When WMoPAs₃ (Cm, no. 8) is calculated with DFT (PBEsol), the density of states within about 0.2 eV of the Fermi energy is 0.310 states/eV per atom.

When xenon (Fm3̄m, no. 225) (4 GPa) is calculated with HSE06+D3, the calculated E_g^dir is 7.694 eV and the direction-averaged hole mass m_h (harmonic mean) is 0.807 mₑ. As measured, Xe (fcc, Fm-3m) at ambient pressure has a band gap of 9.3 eV.

We ran SevenNet-0 (machine-learned potential) on Lu3O8 (P-62m) (on the lattice of U3O8) (remark: without LO-TO splitting) and found that its highest optical phonon frequency at Γ is 480 cm^-1.

When α-vanadia is calculated with HSE06+D3(BJ), the calculated E_g^dir is 3.866 eV and the direction-averaged hole mass m_h (harmonic mean) is 3.018 mₑ. In the lab, it shows a smallest direct gap of 2.3 eV (powder, diffuse reflectance).

When Re₃Ir (Pm3̄m, no. 221) (-1% (001) biaxial strain) is calculated with DFT (r2SCAN), the average volume per atom is 14.4 Å3/atom.

We ran PET-OMat-S (machine-learned potential) on TiAl₅TaCr₂ (Cm, no. 8) and found that its bulk modulus is 133 GPa.

When C₁₈H₁₂N₄ (P1̄, no. 2) (0.5 GPa) is calculated with r2SCAN+D3(BJ)-ATM, the average volume per atom is 10.2 Å3/atom. Measurements on C18H12N4 (P-1) at ambient pressure find a volume of 11.19 Å³/atom (295 K, diffraction).

When Ga5N3P2 (R3m) (-1.5% biaxial strain in the (0001) plane) is calculated with DFT (r2SCAN), the a-axis lattice constant is 3.397 angstrom, the c-axis lattice parameter is 43.04 angstrom, the ρ_calc is 5.241 g/cm3, the average nearest-neighbor distance ⟨d_NN⟩ is 2.042 angstrom, the minimum distance from Ga to its nearest neighbors is 1.947 angstrom and the maximum first-shell bond length around gallium is 2.302 angstrom.

When Hg3ZnTe4 (Pc) is calculated with MACE-MPA-0 (machine-learned potential), the average volume per atom is 35.1 Å3/atom.

We ran DFT (r2SCAN) on Sc₄GaC₂Bi (P6̄m2, no. 187) (keeping the Sc₄GaC₂Sb lattice) and found that its bulk modulus is 106 GPa.

When Pb₄GaTaO₈ (Cmmm, no. 65) (2 GPa) is calculated with DFT (PBEsol), the electron band mass is 0.33 mₑ.

We ran DFT (r2SCAN) on CdZn₅S₆ (R3, no. 146) (uniaxial strain ε = +4.5% along [112̄0]) and found that its calculated E_g^dir is 2.306 eV.